{"compound": "Rb2RuO2Cl4", "space_group": "I4/mmm", "system": "same cell size and shape as Cs2RuO2Cl4", "method": "r2SCAN meta-GGA", "nearest-neighbor distance averaged over all atoms [Å]": 2.440, "mean distance between the rubidium site and the 12 closest atoms [Å]": 3.628}
{"compound": "Ca2Fe2OS2F2", "space_group": "I4/mmm", "method": "HSE06 hybrid DFT", "remark": "doubtful", "calculated electronic band gap [eV]": 1.59}
{"compound": "HfNiGe", "space_group": "P63mc", "method": "HSE06 hybrid DFT", "density of states N(E) averaged over approximately EF ± 0.2 eV [states/eV per atom]": 0.180}
{"compound": "Mg6S2Te3Se", "space_group": "P1", "method": "DFT (PBEsol)", "frequency of the lowest Γ-point optical mode (negative values denote imaginary frequencies) [cm^-1]": 43.71}
{"compound": "ordered Ga0.2Sc0.8N", "space_group": "Imm2", "method": "PET-OMat-S+D3(BJ) (machine-learned potential)", "average volume per atom [A^3/atom]": 13.7}
{"compound": "SnSe2", "space_group": "I-42d", "system": "-3% uniaxial strain along [110]", "method": "vdW-DF2", "remark": "doubtful: it relaxed to a cell whose proportions differ from the given one's by over 8%; without LO-TO splitting", "top zone-centre optical mode [cm^-1]": 206}
{"compound": "ordered In0.75Al0.25P0.25As0.75", "space_group": "Pmm2", "system": "2 GPa", "method": "r2SCAN meta-GGA", "average volume per atom [A^3/atom]": 25.5}
{"compound": "AlSe (aluminium monoselenide)", "space_group": "R-3m", "method": "PET-OMAD-S+D3(BJ) (machine-learned potential)", "average volume per atom [A^3/atom]": 23.4}
{"compound": "Zr2Ti3MoC6", "space_group": "P4/mmm", "method": "PET-MAD-S 1.6 (machine-learned potential)", "elastic stiffness c44 [GPa]": 144.3, "VRH Poisson's ratio": 0.217, "longitudinal sound velocity vl (polycrystalline) [km s⁻¹]": 8.632, "polycrystalline transverse sound velocity [km s⁻¹]": 5.187, "θD from elastic constants [K]": 762.5}
{"compound": "HfNI (hafnium nitride iodide)", "space_group": "P4/nmm", "method": "rVV10", "formation energy from the elements [eV/atom]": -1.51}
{"compound": "Rb2CaCl4", "space_group": "I4/mmm", "method": "HSE06 hybrid DFT", "calculated electronic band gap [eV]": 6.19}
{"compound": "MnMgC2O6", "space_group": "R-3", "method": "rVV10+U+SOC", "magnetic moment [μ_B/atom]": 0.50}
{"compound": "AlGa3N3P", "space_group": "Cm", "method": "DFT (PBEsol)", "average volume per atom [A^3/atom]": 13.2}
{"compound": "Pd2AgB", "space_group": "R3m", "method": "r2SCAN+SOC", "density of states N(E) averaged over approximately EF ± 0.2 eV [states/eV per atom]": 0.227, "⟨vF⟩ [10⁵ m/s]": 7.980}
{"compound": "3R-molybdenum(IV) selenide", "space_group": "R3m", "method": "GFN1-xTB (tight binding)", "remark": "doubtful: it relaxed to a cell whose proportions differ from the given one's by over 8%", "calculated electronic band gap [eV]": 1.00, "expt.": "MoSe2 (3-layer polytype, R3m): optical gap 1.51 eV (nanostructure, 2 layers, photoluminescence)"}
{"compound": "Ru2Si3 (diruthenium trisilicide)", "space_group": "P-3m1", "method": "r2SCAN meta-GGA", "mass per unit volume [g cm⁻³]": 6.814, "nearest-neighbor distance averaged over all atoms [Å]": 2.400, "cell parameter a [Å]": 4.016, "c-axis lattice parameter [Å]": 4.997, "mean distance between the ruthenium site and the 11 closest atoms [Å]": 2.581, "expt.": "Ru2Si3 (orthorhombic, Ru2Si3 type, Pbcn): density 6.95 g/cm³"}